Simulation summary

Compound & Symmetry & Case & experiment & Functional & Remark & Volume [Å³ per atom] \\
\hline
Ca$_2$BiScS$_5$ & Cmc2$_1$, orthorhombic & under 6 GPa & - & PET-OMat-S (machine-learned potential) & - & 21.5 \\
HfTi$_4$N & C2/c, monoclinic & +3.6% equibiaxial strain in (010) & - & PET-MAD-S 1.6 (machine-learned potential) & - & 16.6 \\
SrSi$_6$ & P4/mmm, tetragonal & - & - & PBEsol & - & 18.8 \\
Ag5Ga3 & C2/m & - & - & HSE06 & - & 17.3 \\
Ne & P63/mmc & - & - & r²SCAN+D3(BJ) & doubtful & 15.9 \\
PtNb$_2$S$_6$ & C2/m, monoclinic & under 3 GPa & - & r²SCAN+D3(BJ) & - & 18.1 \\
Sc3Nb3Rh4In6 & Amm2 & - & - & PBEsol & - & 18.4 \\
molybdenum phosphide & P$\bar{6}$m2, hexagonal & -1% equibiaxial strain in (11$\bar{2}$0) & unstrained MoP (P-6m2): volume = 14.35 Å³/atom (diffraction) & r²SCAN+D3(BJ) & - & 14.0 \\
ZnY$_2$Pd$_3$ & P4/mmm, tetragonal & -1% equibiaxial strain in (001) & - & HSE06 & - & 18.9 \\
V$_4$RhPt & F$\bar{4}$3m, cubic & +2.4% equibiaxial strain in (001) & - & PBEsol & - & 13.5 \\
zinc silicate-II & - & -1% uniaxial deformation along [001] & unstrained Zn2SiO4 (R-3): volume = 12.42 Å³/atom (diffraction) & rigid-ion Morse (force field) & - & 11.3 \\
InS & I4/mmm & - & InS (Pnnm): volume = 23.29 Å³/atom (diffraction) & LDA & - & 21.4 \\
CdPt$_5$Pd$_2$ & I4/mmm, tetragonal & - & - & r²SCAN & - & 15.5 \\
MnFe$_3$Pd$_3$Ni & Pmm2, orthorhombic & under 2 GPa & - & PET-OMat-S (machine-learned potential) & - & 12.8 \\
LiScZrCoCu2Al3 & Pm & - & - & r²SCAN & - & 15.7 \\
Ca$_6$W$_2$N$_6$O & R$\bar{3}$, rhombohedral & - & - & r²SCAN & - & 16.4 \\